Simulation summary

optB88-vdW predicts that CoIrMgSn (F-43m, No. 216) has a formation energy from the elements of -0.16 eV/atom. DFT (PBEsol) gives Br2Cl4CsMnNa (I-4m2, No. 119) a formation energy from the elements of -1.34 eV/atom. PET-OMAD-S (machine-learned potential) predicts that Ag3PS4 (P-43m) has a formation energy from the elements of -0.16 eV/atom. DFT (r2SCAN) predicts that As3Li4MnO12V (P1, No. 1) has a formation energy from the elements of -1.91 eV/atom. vdW-DF-C09 predicts that Ag3Ba4Rh (R-3m, No. 166) has a formation energy from the elements of -0.25 eV/atom. SCAN+rVV10 gives BeCd4MgSe6 (P3m1, No. 156) (remark: doubtful: it includes the strain energy of another functional's geometry) a formation energy from the elements of -0.77 eV/atom. MACE-MPA-0 (machine-learned potential) predicts that NiHf (P31m) has a formation energy from the elements of -0.43 eV/atom. As measured, NiHf (Cmcm) has a formation enthalpy of -96.6 kJ/mol (298 K, direct synthesis calorimetry). rMS-RPBEl gives CoMo4Ta (Cmmm, No. 65) (remark: doubtful: it includes the strain energy of another functional's geometry) a formation energy from the elements of 0.08 eV/atom. DFT (r2SCAN) gives Pb2SSe7Sn6 (Cm, No. 8) a formation energy from the elements of -0.49 eV/atom. DFT (PBEsol) predicts that Au4In3Sb2Sn3 (R3m, No. 160) has a formation energy from the elements of -0.13 eV/atom. DFT (PBEsol) gives As2BaNbO8 (P-3m1, No. 164) a formation energy from the elements of -1.97 eV/atom. PET-OMat-S+D3(BJ) (machine-learned potential) predicts that AgAlMgSe3 (Cm, No. 8) has a formation energy from the elements of -0.76 eV/atom. DFT (r2SCAN) predicts that GeSc2S4 (Cmme) has a formation energy from the elements of -1.53 eV/atom. DFT (r2SCAN) predicts that Co2NiPdRu4 (Amm2, No. 38) (remark: doubtful) has a formation energy from the elements of 0.20 eV/atom. DFT (PBEsol) predicts that A15 AlV3 has a formation energy from the elements of -0.13 eV/atom. SevenNet-0 (machine-learned potential) predicts that PbSnZnSe3 (Imm2) has a formation energy from the elements of -0.46 eV/atom. PET-OMat-S (machine-learned potential) predicts that Ag6Al5Ti (Cmmm, No. 65) has a formation energy from the elements of -0.04 eV/atom. DFT (PBEsol) gives WPd8 (I4/mmm) a formation energy from the elements of -0.14 eV/atom. MACE-MPA-0 (machine-learned potential) gives Bi2Hf (Pnma, No. 62) a formation energy from the elements of -0.08 eV/atom. MACE-MPA-0 (machine-learned potential) predicts that InV3 (P4/mmm, No. 123) has a formation energy from the elements of 0.04 eV/atom. BEEF-vdW predicts that IrTaTi2 (Ama2, No. 40) has a formation energy from the elements of -0.53 eV/atom. DFT (r2SCAN) gives Sn3Si3N8 (C2) (remark: doubtful: two programs disagree under PBEsol) a formation energy from the elements of -0.46 eV/atom. PET-OMat-S (machine-learned potential) predicts that Sr2Pt3CuSn4 (P-4m2) has a formation energy from the elements of -0.68 eV/atom. DFT (r2SCAN) predicts that M-type GdTaO4 (C2/c) has a formation energy from the elements of -3.54 eV/atom. rVV10 gives C3H20N4Se10 (Fmm2) a formation energy from the elements of -0.03 eV/atom. r2SCAN+rVV10 gives As2CrPd3 (Ibam, No. 72) (remark: doubtful: it includes the strain energy of another functional's geometry) a formation energy from the elements of -0.28 eV/atom. hybrid DFT (HSE06) gives CuS (C2/m) (remark: doubtful: it includes the strain energy of another functional's geometry) a formation energy from the elements of -0.11 eV/atom. When CuS (hexagonal, P63/mmc) is measured, the formation enthalpy is -53 kJ/mol. RPA@r2SCAN predicts that CrNb3 (C2/m, No. 12) has a formation energy from the elements of 0.07 eV/atom. hybrid DFT (HSE06) gives As3In5NSb (R3m, No. 160) (remark: doubtful: it includes the strain energy of another functional's geometry) a formation energy from the elements of -0.07 eV/atom. DFT (r2SCAN) predicts that Ga3La2PdRh2 (Amm2, No. 38) has a formation energy from the elements of -0.90 eV/atom. rVV10 gives Li4H16Sb3PC4O12 (P1, No. 1) (remark: doubtful: the cell isn't fully relaxed) a formation energy from the elements of -1.00 eV/atom. hybrid DFT (HSE06) predicts that BrINa (Cm, No. 8) (remark: doubtful: it includes the strain energy of another functional's geometry) has a formation energy from the elements of -1.04 eV/atom.